Calculated properties

Task: estimate the GW (G0W0@r²SCAN) result for Ag₃GeF₇ in #8.
Answer: calculated VBM–CBM gap 3.84 eV

As measured, Cd3ZnO4 (alloy, Fm-3m) has an optical gap of 2.8 eV.
Task: estimate the GW (G0W0@HSE06) result for Cd3ZnO4 in Pmn21.
Answer: calculated VBM–CBM gap 2.08 eV

Task: estimate the GW (G0W0@HSE06) result for Ag₂HgSnSe₂S₂ in #5.
Answer: calculated VBM–CBM gap 1.10 eV

Q: What does GW (G0W0@HSE06) give for L21 Fe₂VAl?
A: The calculated VBM–CBM gap is 0.28 eV.

Q: What does HSE06 give for K₃Cu₂MnCl₉ in #164?
A: The calculated VBM–CBM gap is 0.55 eV.

Task: estimate the r²SCAN+U result for KNiCoF₆ in #5.
Answer: calculated VBM–CBM gap 1.96 eV

When ZrNiSn (F-43m) is measured, the band gap is 0.46 eV (activation of high-temperature resistivity).
Task: estimate the G0W0@r²SCAN result for half-Heusler ZrNiSn in #216 (at the r²SCAN equilibrium geometry).
Answer: calculated VBM–CBM gap 0.72 eV

Experimentally, Pb2V2O5(SeO3)2 (triclinic) has a band gap of 2.39 eV.
Q: What does G0W0@r²SCAN, plus r²SCAN's shift by spin-orbit coupling give for Pb₂V₂O₅(SeO₃)₂ in #2 (at the r²SCAN equilibrium geometry)?
A: The calculated VBM–CBM gap is 4.02 eV.